DFT-PBEsol run on ordered CdS0.2Se0.4Te0.4(11-20) surface (R3m), 8.9 Å slab finished: theoretical smallest direct gap = 1.276 eV
HSE06@PBE run on ordered W0.5Mo0.5SSe (Cm) finished: theoretical smallest direct gap = 1.924 eV; vs experiment: W0.5Mo0.5SSe (alloy, P63/mmc): optical gap = 1.74 eV (nanostructure, UV-Vis absorbance)
HSE06@PBE run on rock-salt lead telluride(001) surface (Fm-3m), 19.3 Å slab finished: theoretical smallest direct gap = 1.351 eV; vs experiment: bulk PbTe (rocksalt, Fm-3m): smallest direct gap = 0.32 eV (300 K)
DFT-PBE run on silver pertechnetate (AgTcO4) (I41/a), (001) face, 8.3 Å slab finished: theoretical smallest direct gap = 1.157 eV
DFT-PBE run on ordered NaTa0.5Nb0.5O3 (R-3) finished: theoretical smallest direct gap = 2.299 eV
rev-vdW-DF2 run on 3R-molybdenum diselenide, 2D slab, 3-layer stack finished: theoretical smallest direct gap = 1.420 eV; vs experiment: bulk MoSe2 (P63/mmc): smallest direct gap = 1.57 eV (300 K, A exciton transition energy, exciton binding not added)
hybrid DFT (HSE06) run on ordered InP0.5Sb0.5, (11-20)-oriented slab, thickness ≈ 9 Å, indexed as {110} in the underlying cubic cell, As substituted for the outermost Sb finished: theoretical smallest direct gap = 1.534 eV
HSE06@PBE run on aluminum nitride (AlN), (10-10) face, 13.5 Å slab finished: theoretical smallest direct gap = 4.047 eV; vs experiment: bulk AlN (2H, P63mc): band gap = 6.2 eV (300 K)
r2SCAN0 run on AgCoO2 (R-3m) finished: theoretical smallest direct gap = 4.857 eV
HSE06@PBE run on ordered Sn0.5Ge0.5S0.5Se0.5(11-20) surface (R3m), 8.0 Å slab finished: theoretical smallest direct gap = 1.626 eV
hybrid DFT (HSE06) run on ordered W0.5Mo0.5Se2 (Pmmn) finished: theoretical smallest direct gap = 1.569 eV; vs experiment: W0.5Mo0.5Se2 (alloy, P63/mmc): smallest direct gap = 1.6 eV (80 K, reflectance)
HSE06@PBE run on AsPTe3 (C2/m) finished: theoretical smallest direct gap = 0.846 eV